Computed values

CaLaPtAu (Amm2, orthorhombic) / DFT (r2SCAN) / volume 25 Å³ per atom
Co3PtSe8 (C2/m) / r2SCAN+rVV10 / volume 18 Å³ per atom
PdGa2Al8 (C2/m) / DFT (r2SCAN) / volume 16 Å³ per atom
FeIrCuGa (F-43m, cubic) / DFT (r2SCAN) / volume 13 Å³ per atom
Ir2ZnGa2 (P4/mbm) / DFT (r2SCAN) / volume 15 Å³ per atom
YCoIn₄ (Pmma, orthorhombic) / DFT (r2SCAN) / volume 22 Å³ per atom
Zr₂BeAs (P2₁/m, monoclinic) / DFT (r2SCAN) / volume 17 Å³ per atom
Ag3(NO3)2(SCN) (P-1) / DFT (r2SCAN) / volume 14 Å³ per atom [experiment: volume 14.09 Å³/atom (293 K, diffraction)]